When elpasolite YNaCs₂Br₆ is calculated with GLLB-SC (remark: doubtful), the hole effective mass (harmonic mean over directions) is 1.540 m_0.

When CdPb₃S₂Se₂ (No. 160) is calculated with vdW-DF-cx, the hole effective mass (harmonic mean over directions) is 0.256 m_0.

When ScGaN₂ (No. 164) is calculated with r2SCAN+rVV10 (remark: doubtful), the hole effective mass (harmonic mean over directions) is 0.911 m_0.

When monoclinic AlNbO4 (C2/m) (+1.6% uniaxial strain along [010], other dimensions held) is calculated with r2SCAN+rVV10 (remark: doubtful), the hole effective mass (harmonic mean over directions) is 3.058 m_0.

We ran r2SCAN+D3(BJ) on C₁₄H₁₂Br₄ (No. 2) (remark: doubtful) and found that its hole effective mass (harmonic mean over directions) is 1.877 m_0.

When Nb₄Li₃NaO₁₂ (No. 229) is calculated with AK13 (remark: doubtful), the hole effective mass (harmonic mean over directions) is 1.826 m_0.

When Ta₃NaLi₂O₉ (No. 164) is calculated with PBEsol, the hole effective mass (harmonic mean over directions) is 1.688 m_0.

When TaYN₂O (No. 46) is calculated with HLE17, the hole effective mass (harmonic mean over directions) is 1.736 m_0.

When Ruddlesden-Popper SnSr₂O₄ (No. 139) is calculated with LAK, the hole effective mass (harmonic mean over directions) is 1.413 m_0.

When Hf₃Pb₂CaO₉ (No. 65) (at p = 4.5 GPa) is calculated with vdW-DF-cx (remark: doubtful), the hole effective mass (harmonic mean over directions) is 1.633 m_0.

We ran HSE06 on Cd3Zn3Se5Te (P3m1) (+1.6% biaxial strain in the (0001) plane) (remark: doubtful: two programs disagree under PBEsol) and found that its hole effective mass (harmonic mean over directions) is 0.344 m_0.

We ran PBEsol on Ba4Al6O12Te (I-43m) (on the lattice of Sr4Al6O12Te) (remark: doubtful) and found that its hole effective mass (harmonic mean over directions) is 2.109 m_0.

We ran rVV10 on CCl₃F₃Si (No. 12) (at p = 2 GPa) and found that its hole effective mass (harmonic mean over directions) is 2.072 m_0.

We ran r2SCAN+rVV10 on Pt₂SnHfS₈ (No. 10) (remark: doubtful) and found that its hole effective mass (harmonic mean over directions) is 0.912 m_0.

We ran r2SCAN+D3(BJ) on InAlS2Se (Cmc21) and found that its hole effective mass (harmonic mean over directions) is 0.840 m_0.

We ran r2SCAN on MgRh2S4 (Fd-3m) and found that its hole effective mass (harmonic mean over directions) is 1.482 m_0, its Voigt–Reuss–Hill shear modulus is 38.54 GPa, its E_Hill is 103.3 GPa, its C11 is 144.4 GPa and its C12 is 89.95 GPa.

When ReBaF₆ (No. 166) is calculated with HSE06 (remark: doubtful), the hole effective mass (harmonic mean over directions) is 8.173 m_0 and the highest spin magnetic moment among all atomic sites is 1.798 μB.

When AlGaP₂ (No. 8) is calculated with LDA, the hole effective mass (harmonic mean over directions) is 0.322 m_0.

When PtHfS₄ (No. 10) is calculated with r2SCAN+rVV10, the hole effective mass (harmonic mean over directions) is 0.660 m_0.

When Pb₂ScLiO₆ (No. 146) is calculated with r2SCAN (remark: doubtful), the hole effective mass (harmonic mean over directions) is 2.731 m_0.

We ran PBEsol on MgPb4S3Se2 (R3m) and found that its hole effective mass (harmonic mean over directions) is 0.790 m_0.

Experimentally, WSe2 (single layer, P63/mmc) has a hole mass of 0.54 m_e (monolayer, film, ARPES). When WSe2 (P-6m2) (+5.4% shear strain between [11-20] and [1-100]) is calculated with LDA, the hole effective mass (harmonic mean over directions) is 0.979 m_0.

When CuSrBaAsO (No. 2) is calculated with PBEsol, the hole effective mass (harmonic mean over directions) is 0.306 m_0, the Voigt–Reuss–Hill shear modulus is 31.67 GPa, the E_Hill is 80.43 GPa, the highest phonon frequency at q = 0 for the cell used in the calculation is 425.8 cm^-1, the isotropic Poisson ratio (VRH) is 0.270 and the longitudinal wave speed cL in a polycrystal is 4.211 km s⁻¹.

We ran HSE06+D3(BJ) on C₁₀H₆F₆N₂O₂ (No. 2) (remark: doubtful) and found that its hole effective mass (harmonic mean over directions) is 7.005 m_0.